Simulation summary

Calculations on C1 N3 Ta3 Ti1 in Pm with PET-OMAD-S (machine-learned potential) yield a lowest optical phonon at the zone centre (negative if imaginary) of 136.9 cm⁻¹.
With SevenNet-l3i5 (machine-learned potential), we obtain for Al2 Mo3 Ta1 Ti2 in C2 a volume of 15.9 Å³ per atom.
With HSE06, we obtain for Ag1 Au2 Ca1 Zn2 in P-3m1 a formation energy of -0.41 eV per atom.
Calculations on C1 Ga1 N1 Si1 in P3m1 (on the lattice of AlSiCN) with PBEsol+D3 yield a calculated smallest direct gap of 3.254 eV.
With r2SCAN, we obtain for Al3 Ga1 Nb2 in R-3m (at 6 GPa) a volume of 15.0 Å³ per atom.
Calculations on zinc-blende CdS in F-43m (+2% biaxial strain in the (111) plane) with r2SCAN yield a volume of 26.0 Å³ per atom. Experimentally, unstrained CdS (F-43m) has a volume of 24.81 Å³/atom (diffraction).
Calculations on Cu1 Ni5 in P4/mmm with BEEF-vdW yield a density of states within about 0.2 eV of the Fermi level of 1.532 states/eV per atom, a spin polarisation near the Fermi level of -76.15 % and a largest spin moment on one atom of 0.662 μB.
With EAM (force field), we obtain for Al1 Mo3 Pd1 Ti3 in R3 (remark: without LO-TO splitting) a highest zone-center phonon frequency of 369 cm⁻¹.
Calculations on Nb1 S8 Se3 in C2 with r²SCAN+D3(BJ) (remark: doubtful: the cell and its end members may not have kept one structure) yield an energy of mixing from SeS2 and NbS2 in the C2 structure of 231.3 meV/atom.
Calculations on InGaZnO4 in R3m (+1.5% uniaxial strain along [1-100], other dimensions held) with DD-r²SCANH+SOC yield a calculated smallest direct gap of 3.915 eV. As measured, unstrained InGaZnO4 (R-3m) has a band gap of 3.5 eV (single crystal).
With optB86b-vdW, we obtain for In1 O2 Sb1 in R-3m a volume of 16.2 Å³ per atom.
With HSE06, we obtain for C1 Ge3 in P3m1 (-1.6% biaxial strain in the (10-10) plane) a calculated band gap of 0.00 eV.
Calculations on Ca1 Ga1 Sr1 Zn1 in F-43m with OFR2 yield a volume of 25.8 Å³ per atom.
With PBEsol+SOC, we obtain for Ag5 F2 Na1 Po2 in I4/mmm a density of states within about 0.4 eV of the Fermi level of 0.193 states/eV per atom.
With HSE06, we obtain for antifluorite Rh2As a calculated band gap of 0.00 eV.
With PBEsol, we obtain for delta′-niobium nitride (-0.8% uniaxial strain along [0001]) a resistivity at 300 K of 13.9 μΩ cm. In experiments on unstrained NbN (δ, cubic, B1 (rock-salt), Fm-3m), the resistivity is 60 μΩ cm.
With PET-MAD-S 1.6 (machine-learned potential), we obtain for Ag2 Al1 Ga1 O4 in P-3m1 a lowest optical phonon at the zone centre (negative if imaginary) of 38.69 cm⁻¹, a mean lattice thermal conductivity at 300 K of 26.00 W/(m K), a lattice thermal conductivity across the c axis at 300 K of 27.57 W/(m K), a lattice thermal conductivity along the c axis at 300 K of 22.87 W/(m K) and a mean lattice thermal conductivity at 300 K with a single isotope of each element of 26.35 W/(m K).
Calculations on Cd2ZnSTe2 in I-4m2 with PET-OMAD-S+D3(BJ) (machine-learned potential) yield a mean lattice thermal conductivity at 300 K of 5.512 W/(m K), a lattice thermal conductivity across the c axis at 300 K of 6.030 W/(m K) and a mean lattice thermal conductivity at 300 K with a single isotope of each element of 5.644 W/(m K).
With PBEsol, we obtain for Ni3 Sn1 in I4/mmm a density of states within about 0.4 eV of the Fermi level of 0.919 states/eV per atom.
With OFR2, we obtain for NiAs-type scandium monotelluride (+2% biaxial strain in the (11-20) plane, other dimensions held) a density of states within about 0.2 eV of the Fermi level of 0.834 states/eV per atom, a mean Fermi velocity of 2.924 10⁵ m/s, an energy relative to the unstrained cell of 9.898 meV/atom and a mean in-plane stress, positive in tension of 3.176 GPa.
Calculations on F2 N2 Zn1 in C2/m (at 1 GPa) with HSE06+D3(BJ) (remark: doubtful) yield a calculated smallest direct gap of 7.432 eV.
With rVV10, we obtain for HfZrPtS6 in P3m1 a hole mass (harmonic mean over directions) of 0.858 m_e, a shear modulus (Hill average) of 27.89 GPa, a Young's modulus (Hill average) of 68.94 GPa, an elastic constant C11 of 148.8 GPa and an elastic constant C12 of 34.49 GPa.
Calculations on Cs2Rb2Mg3CdP4 in Fmm2 with PBEsol yield a longitudinal speed of sound in a polycrystal of 3.518 km/s, a transverse speed of sound in a polycrystal of 2.144 km/s and an elastic Debye temperature of 233.9 K.
With HSE06, we obtain for B1 In1 N1 P1 in R3m (at 5 GPa) a calculated band gap of 1.02 eV.